compound & symmetry & system & method & remark & result & experiment \\
\hline
Sr$_{2}$ZrMnO$_{6}$ & Fm-3m & S$_{O}$ center, 1 of 24 replaced & HSE & not the ground state & theoretical widest gap in the density of states around E$_{F}$ 2.471 eV; theoretical E$_{LUMO}$ − E$_{HOMO}$ 2.471 eV; net magnetic moment of the simulation cell (spin only) 12 μB; largest local magnetic moment (spin contribution) 2.708 μB & - \\
ilmenite-type zinc metagermanate & - & - & HISS & - & theoretical widest gap in the density of states around E$_{F}$ 5.573 eV; theoretical E$_{LUMO}$ − E$_{HOMO}$ 5.573 eV & - \\
AcZn$_{2}$PN$_{4}$ & I-42m & - & DD-r2SCANH & - & theoretical widest gap in the density of states around E$_{F}$ 3.044 eV; theoretical E$_{LUMO}$ − E$_{HOMO}$ 3.044 eV & - \\
manganese carbodiimide & R-3m & - & AK13 & - & theoretical widest gap in the density of states around E$_{F}$ 2.636 eV; theoretical E$_{LUMO}$ − E$_{HOMO}$ 2.636 eV & band gap = 3.4 eV (powder, 295 K, N K-edge X-ray emission and absorption) \\
Pb$_{7}$S$_{5}$Se$_{2}$ & P-1 & Au$_{Pb}$ center (site 1 of 4), 1 of 14 replaced & r²SCAN & - & theoretical widest gap in the density of states around E$_{F}$ 0.738 eV; theoretical E$_{LUMO}$ − E$_{HOMO}$ 0.000 eV & - \\
SnB2TiO6 & R-3 & neutral O interstitial, 40-atom cell & HSE & - & theoretical widest gap in the density of states around E$_{F}$ 2.947 eV; theoretical E$_{LUMO}$ − E$_{HOMO}$ 2.947 eV & - \\
BaLaAgS$_{3}$ & Cmcm & - & GGA-PBEsol & - & theoretical widest gap in the density of states around E$_{F}$ 1.711 eV; theoretical E$_{LUMO}$ − E$_{HOMO}$ 1.711 eV & - \\
magnesium nitride & Ia-3 & Se$_{N}$ center (site 1 of 2), 1 of 16 replaced & HSE & - & theoretical widest gap in the density of states around E$_{F}$ 2.485 eV; theoretical E$_{LUMO}$ − E$_{HOMO}$ 0.000 eV & undoped Mg3N2 (anti-bixbyite, Ia-3): band gap = 2.8 eV \\
Y4Sc3InN8 & Imm2 & La substituting for Y (site 2 of 4), 1 in 8 & GGA-PBEsol & doubtful: the cell isn't fully relaxed & theoretical widest gap in the density of states around E$_{F}$ 0.535 eV; theoretical E$_{LUMO}$ − E$_{HOMO}$ 0.535 eV & - \\
titanite-type CaGe2O5 & C2/c & As substituting for Ge (6-fold site), 25% As & HSE & - & theoretical widest gap in the density of states around E$_{F}$ 2.753 eV; theoretical E$_{LUMO}$ − E$_{HOMO}$ 0.000 eV & - \\
MgSnFeF$_{6}$ & C2 & V$_{F}^{0}$ center (site 1 of 3), supercell of 27 atoms & HSE & doubtful & theoretical widest gap in the density of states around E$_{F}$ 1.998 eV & - \\
CdHg$_{2}$SeTe$_{2}$ & C2 & Ag$_{Hg}$ center (next to 2 Se and 2 Te), 1 of 10 replaced & HSE & - & theoretical widest gap in the density of states around E$_{F}$ 0.333 eV; theoretical E$_{LUMO}$ − E$_{HOMO}$ 0.000 eV & - \\
Cd2Zn4S5Se & Pm & Hg substituting for Cd (next to 4 S), 1 in 4 & DD-RSH-CAM & - & theoretical widest gap in the density of states around E$_{F}$ 2.932 eV; theoretical E$_{LUMO}$ − E$_{HOMO}$ 2.932 eV & - \\
ε-InSe & P-6m2 & Re substituting for In (site 1 of 2), 6.25% Re & HSE06+D3(BJ) & doubtful: the moment doesn't fit the electron count, so bands are partly filled on this k-mesh & theoretical widest gap in the density of states around E$_{F}$ 0.535 eV; theoretical E$_{LUMO}$ − E$_{HOMO}$ 0.000 eV; net magnetic moment of the simulation cell (spin only) 1.5 μB; largest local magnetic moment (spin contribution) 0.967 μB & undoped InSe (P-6m2): band gap = 1.31 eV (4 K, near-band-edge photoluminescence peak) \\
tiemannite (mercury selenide) & - & Li$_{Hg}$ center, 12.5% Li-doped & HSE & - & theoretical widest gap in the density of states around E$_{F}$ 0.387 eV; theoretical E$_{LUMO}$ − E$_{HOMO}$ 0.000 eV & undoped HgSe (F-43m): band gap = 0.0 eV (zero-gap material) \\
SnSi$_{11}$ & C222 & Sn$_{Si}^{0}$ center (site 5 of 5), supercell of 24 atoms & HSE & - & theoretical widest gap in the density of states around E$_{F}$ 0.818 eV; theoretical E$_{LUMO}$ − E$_{HOMO}$ 0.818 eV & - \\
WMo3Se2Te6 & Cm & - & CAM-B3LYP+SOC & doubtful: the k-mesh, or the interpolation on it, may be too coarse & theoretical widest gap in the density of states around E$_{F}$ 2.147 eV; theoretical E$_{LUMO}$ − E$_{HOMO}$ 2.147 eV & - \\
GaAl$_{3}$P$_{4}$ & Pmm2 & Hg$_{Al}$ center (site 1 of 2), 1 of 12 replaced & HSE & - & theoretical widest gap in the density of states around E$_{F}$ 2.070 eV; theoretical E$_{LUMO}$ − E$_{HOMO}$ 0.000 eV & - \\
Sr3CaRu2O9 & P21/c & Zr substituting for Sr (site 3 of 3), 1 in 12 & r²SCAN & not the ground state & theoretical widest gap in the density of states around E$_{F}$ 0.378 eV; theoretical E$_{LUMO}$ − E$_{HOMO}$ 0.000 eV & - \\
Nb$_{6}$Mn$_{3}$O$_{11}$ & P-3m1 & V$_{O}^{0}$ center (next to 2 Mn and 2 Nb), supercell of 40 atoms & r²SCAN & not the ground state & theoretical widest gap in the density of states around E$_{F}$ 0.204 eV; theoretical E$_{LUMO}$ − E$_{HOMO}$ 0.204 eV & - \\
Rb$_{3}$FeO$_{3}$ & C2/m & Co$_{Fe}$ center, 1 of 6 replaced & GGA-PBEsol & doubtful & theoretical widest gap in the density of states around E$_{F}$ 0.483 eV & - \\
BaSrAg$_{2}$Te$_{2}$F$_{2}$ & P4mm & Ca$_{Sr}$ center, 1 of 4 replaced & optB88-vdW & - & theoretical widest gap in the density of states around E$_{F}$ 1.282 eV; theoretical E$_{LUMO}$ − E$_{HOMO}$ 1.282 eV & - \\
Ag2CuPTe4 & I-4 & Zn incorporated on the Cu sublattice, 1/4 substitution & HSE & doubtful & theoretical widest gap in the density of states around E$_{F}$ 0.511 eV & - \\
MnPdO4 & - & sheet & r²SCAN & - & theoretical widest gap in the density of states around E$_{F}$ 1.625 eV; theoretical E$_{LUMO}$ − E$_{HOMO}$ 1.625 eV & - \\
Ba$_{2}$OTe & P4/nmm & S$_{O}$ center, 1 of 8 replaced & HSE & - & theoretical widest gap in the density of states around E$_{F}$ 2.551 eV; theoretical E$_{LUMO}$ − E$_{HOMO}$ 2.551 eV & undoped Ba2OTe (P4/nmm): band gap = 2.93 eV (single crystal, optical absorption edge) \\
vanadium monoselenide & Cmcm & Mo$_{V}$ center, 1 of 16 replaced & HSE & doubtful & theoretical widest gap in the density of states around E$_{F}$ 1.330 eV & - \\
RbAuZnS$_{2}$ & C2/m & Se$_{S}$ center, 1 of 12 replaced & HSE & - & theoretical widest gap in the density of states around E$_{F}$ 2.736 eV; theoretical E$_{LUMO}$ − E$_{HOMO}$ 2.736 eV & - \\
RbAg3Te2 & P-3m1 & neutral Rb vacancy, 36-atom cell & r2SCAN+D4 & - & theoretical widest gap in the density of states around E$_{F}$ 1.849 eV; theoretical E$_{LUMO}$ − E$_{HOMO}$ 0.000 eV & - \\
wurtzite gallium phosphide & - & Ni$_{Ga}$ center, 1 of 18 replaced & HSE & - & theoretical widest gap in the density of states around E$_{F}$ 1.107 eV; theoretical E$_{LUMO}$ − E$_{HOMO}$ 0.187 eV & GaP (P63mc): band gap = 2.19 eV (nanostructure, film, 10 K, photoluminescence excitation) \\
HfSn4S2Se8 & P3m1 & Pb substituting for Sn (site 2 of 4), 1 in 12 & DD-r2SCANH & - & theoretical widest gap in the density of states around E$_{F}$ 1.109 eV; theoretical E$_{LUMO}$ − E$_{HOMO}$ 1.109 eV & - \\
wolframite-type magnesium molybdate & - & Pb$_{Mg}$ center, 1 of 4 replaced & DD-RSH-CAM & - & theoretical widest gap in the density of states around E$_{F}$ 3.251 eV; theoretical E$_{LUMO}$ − E$_{HOMO}$ 3.251 eV & MgMoO4 (C2/m): optical gap = 4.97 eV (the energy at which the edge's Urbach tails converge, from 100 to 500 K, by optical absorption, on a single crystal) \\
CdZn3Sn2O8 & R-3m & neutral Zn-on-Sn antisite, 28-atom cell & HSEsol & doubtful & theoretical widest gap in the density of states around E$_{F}$ 0.875 eV & - \\